Computed values

Crystal, Space group, System, Method, Remark, Result, observed
CO2, #136, under 0.5 GPa, MGGAC, -, conduction-band effective mass 0.70 mₑ, -
Cu2CdSnSeTe3, #8, uniaxial strain ∥ [100]: -2%, r²SCAN, -, lattice constant a 8.526 angstrom; lattice parameter b 8.713 angstrom; unit-cell parameter c 7.460 angstrom; ρ 5.962 g/cc; mean nearest-neighbour (NN) spacing 2.539 angstrom; minimum first-shell distance around Te 2.566 angstrom, -
TiCoGe, #194, -, MACE-MPA-0 (machine-learned potential), -, enthalpy of formation -0.56 eV per atom, -
Ga4AlP2As3, Imm2, -2.4% biaxial strain in the (010) plane, GGA-PBEsol, doubtful, optical constant k at λ = 589 nm 0.347, -
Tl2BiSbO8, #71, -, r²SCAN, -, enthalpy of formation -1.04 eV per atom, -
Ni2CuSe6, C2/m, -, GGA-PBEsol, -, lowest optical phonon frequency at Γ (imaginary shown as negative) 63.17 1/cm, -
Mg2AuAlTe4, I-42m, -, WC, doubtful: it includes the strain energy of another functional's geometry, enthalpy of formation -0.51 eV per atom, -
TiSiO4, #88, uniaxial strain ∥ [110]: +1.5%, r²SCAN, -, unit-cell parameter c 10.15 angstrom; ρ 4.347 g/cc; mean nearest-neighbour (NN) spacing 1.710 angstrom; minimum first-shell distance around Si 1.653 angstrom; largest Si–ligand distance in the first coordination shell 1.660 angstrom; mean strain normal to the load axis -0.533 %, -
Hf2NbMo3, #166, -2% equibiaxial strain in (0001), r²SCAN, -, D(E) averaged from about 0.2 eV below to about 0.2 eV above EF 0.558 states/eV per atom; total energy per atom referenced to zero strain 15.44 meV atom⁻¹; avg. in-plane stress (+ = tension) -6.807 GPa, -
Ti4MoRu3, #123, -, rSCAN, doubtful: it includes the strain energy of another functional's geometry, enthalpy of formation -0.65 eV per atom, -
YLu2Sc3Pd6, Immm, +0.5% uniaxial strain along [001], HSE, -, calculated band-gap energy 0.00 eV, -
VFeCoGe, P4mm, -, MACE-MPA-0 (machine-learned potential), -, lowest optical phonon frequency at Γ (imaginary shown as negative) 123.8 1/cm, -
Bi6O8S, R-3, -, LAK, doubtful: it includes the strain energy of another functional's geometry, enthalpy of formation -1.26 eV per atom, -
Ni3Al3Si, #166, -, HSE, -, C33 287.4 GPa; C44 79.58 GPa; ν (Hill average) 0.269; polycrystalline P-wave velocity 7.192 km/s; transverse elastic wave velocity in the polycrystal 4.043 km/s; θD from elastic constants 573.6 K, -
O2IF, #9, -, HSE06+D3, doubtful: two programs disagree under rev-vdW-DF2, lattice constant a 8.254 angstrom, -
Ta4Au, #69, +0.8% equibiaxial strain in (001), r²SCAN, -, lattice constant a 3.474 angstrom; lattice parameter b 4.605 angstrom; unit-cell parameter c 22.52 angstrom; ρ 16.97 g/cc; mean nearest-neighbour (NN) spacing 2.824 angstrom; minimum first-shell distance around Au 2.849 angstrom, -
Zn2MoO5, #5, -, r²SCAN, -, volume 12.2 Å^3/atom, -
WC, Fm-3m, -, WC, -, D(E) averaged from about 0.2 eV below to about 0.2 eV above EF 0.525 states/eV per atom, -
Hf2ZrVMn2Si4, #8, uniaxial strain ∥ [010]: +1.6%, r²SCAN, -, volume 15.3 Å^3/atom, -
Mg3La4Ge, #123, +1% equibiaxial strain in (110), HSE, -, D(E) averaged from about 0.2 eV below to about 0.2 eV above EF 0.662 states/eV per atom, -
HgCr2O4, I41/amd, -3% biaxial strain in the (100) plane, HSE, -, calculated band-gap energy 2.67 eV, -
Zr5Ru4In, #123, uniaxial strain ∥ [100]: +2.4%, GGA-PBEsol, doubtful, D(E) averaged from about 0.2 eV below to about 0.2 eV above EF 0.377 states/eV per atom, -
Hg2BiSbO6, #148, -, GW (G₀W₀@r2SCAN), -, calculated smallest direct gap 3.033 eV; optical transition energy (median) 7.087 eV, -
SnGePb4, #8, uniaxial strain ∥ [010]: -3%, OFR2, -, D(E) averaged from about 0.2 eV below to about 0.2 eV above EF 0.221 states/eV per atom, -
Ni2B, #140, "ε = +1% along [001], all other strain components zero", mBEEF, -, D(E) averaged from about 0.2 eV below to about 0.2 eV above EF 0.563 states/eV per atom, -
Fe13Ga3, #38, under 2.5 GPa, GGA-PBEsol, -, total magnetic moment per atom 1.72 μB/atom, -
Al2GeSe, #122, -2.4% equibiaxial strain in (001), HSE, -, calculated smallest direct gap 2.057 eV; harmonic mean of the directional hole effective masses 0.435 mₑ; total energy per atom referenced to zero strain 9.275 meV atom⁻¹; avg. in-plane stress (+ = tension) -2.598 GPa, -
TaSn2S6, #12, -, rVV10, -, K0 37 GPa, -
VSe, P63/mmc, -, r²SCAN, not the ground state, lattice constant a 3.789 angstrom; unit-cell parameter c 6.199 angstrom; ρ 5.599 g/cc; mean nearest-neighbour (NN) spacing 2.681 angstrom; minimum first-shell distance around Se 2.681 angstrom; largest Se–ligand distance in the first coordination shell 2.681 angstrom, "a = 3.66, c = 5.988 Å (B8_1)"
MgSc2S4, #166, -, r2SCAN+D3(BJ), -, volume 23.5 Å^3/atom, MgSc2S4 (Fd-3m): volume = 21.43 Å³/atom (diffraction)
Cu3Fe7Ni2Pd2, #99, -, SevenNet-0 (machine-learned potential), -, C44 78.76 GPa; ν (Hill average) 0.365; polycrystalline P-wave velocity 5.187 km/s; transverse elastic wave velocity in the polycrystal 2.392 km/s; θD from elastic constants 348.2 K, -
FrAg2CuS2, #12, -, r²SCAN, -, calculated smallest direct gap 2.328 eV, -